r²SCAN predicts that orthorhombic Re$_3$Ge$_7$ [No. 63] has a bulk modulus of 165 GPa.

r²SCAN gives triclinic Sn$_{11}$Ba$_9$O$_{30}$ [No. 1] a theoretical VBM–CBM gap of 1.3 eV.

HSE predicts that orthorhombic SnCaRb$_2$O$_4$ [No. 58] has a theoretical direct gap E$_g$^dir of 3.98 eV.

r2SCAN+rVV10 gives triclinic MgS$_5$Cl$_4$ [No. 1] a mean atomic volume of 26 Å³ per atom.

HSE predicts that trigonal Gd$_3$O(CO$_3$)$_3$(OH) [No. 159] has a ΔE$_f$ of -2.4 eV per atom.

r2SCAN+rVV10 predicts that orthorhombic InHf$_8$Si$_8$Sb$_4$Te$_4$ [No. 65] has a density of 8.48 g/cm3, an E$_{compound}$ − E$_{competing}$ phases of 44 meV/atom, a cohesive energy of 5.28 eV per atom and a total DOS at the Fermi energy of 0.21 per eV per atom.

r2SCAN+rVV10 gives orthorhombic Nb$_7$PdS$_{16}$ [No. 51] a density of 4.54 g/cm3, an E$_{compound}$ − E$_{competing}$ phases of 48 meV/atom, a cohesive energy of 5.29 eV per atom and a total DOS at the Fermi energy of 0.27 per eV per atom.

r²SCAN gives the (110) face of tetragonal Mo$_2$RhO$_6$ [No. 136] a surface energy of 0.9 J/m2.

HSE predicts that alpha-Si$_3$N$_4$ has a theoretical VBM–CBM gap of 6.1 eV. As measured, it has an optical gap of 5.6 eV (powder, diffuse reflectance edge).

r2SCAN+rVV10 gives RbSn30MoSe32 [P1] a G of 17 GPa and a Young's modulus E of 43 GPa.

a search for hops corrected in HSE06 (with a learned potential, which alone relaxed some or all structures) gives tetragonal WLi$_4$O$_5$ [No. 79] (remark: here with no correction for the supercell's size) an O vacancy migration barrier along the lowest-energy path (HSE06) of 1.59 eV.

r²SCAN gives monoclinic VNb$_4$S$_4$ [No. 12] a ΔE$_f$ of -1.0 eV per atom.

r²SCAN gives orthorhombic Ni$_2$CuKO$_6$ [No. 63] a mean atomic volume of 13 Å³ per atom.

r2SCAN+rVV10 predicts that orthorhombic AuCs$_2$F [No. 62] has a ΔE$_f$ of -1.6 eV per atom.

r²SCAN gives Os3Te2Se6 [R-3] a ΔE$_f$ of -0.1 eV per atom.

r2SCAN+U+rVV10 predicts that the (211) face of cubic Ni$_2$Y$_2$O$_7$ [No. 227] (without spin polarization) has a vacuum work function of 5.4 eV.

HSE gives monoclinic Ga$_3$Cu$_2$AgO$_6$ [No. 12] a mean atomic volume of 11 Å³ per atom.

GW (G0W0 from r2SCAN) predicts that monoclinic ScSiS$_3$ [No. 12] has a theoretical VBM–CBM gap of 2.6 eV.

r²SCAN gives tetragonal Ga$_6$MnTa [No. 123] a G of 58 GPa and a Young's modulus E of 146 GPa.

GGA-PBEsol gives the (110) face of tetragonal Zr$_2$HfN$_3$ [No. 139] a vacuum work function of 2.4 eV.

r2SCAN+rVV10, with faces that a learned potential relaxed and DFT didn't gives tetragonal GaKS$_2$ [No. 122] (face: (0 0 1)) an E$_f$ (5 nm NP, from slabs relaxed by MLIP, not DFT) of -1.093 eV per atom.

r²SCAN predicts that hexagonal Nb$_2$TaN$_3$ [No. 187] (temperature: 300, doping: 20) has a Fermi surface complexity factor at room temperature for an electron concentration of 10²⁰ cm⁻³ of 1.7, a p-type Fermi surface complexity factor N$_v$*K* at 10²⁰ cm⁻³ and 300 K of 4.4 and a two-signed thermopower at room temperature of 0.0 μV/K.

r²SCAN gives tetragonal AlRu$_2$Si$_2$ [No. 123] a mean atomic volume of 14 Å³ per atom.

HSE gives HgCd2ZnO4 [P3m1] a theoretical VBM–CBM gap of 0.8 eV.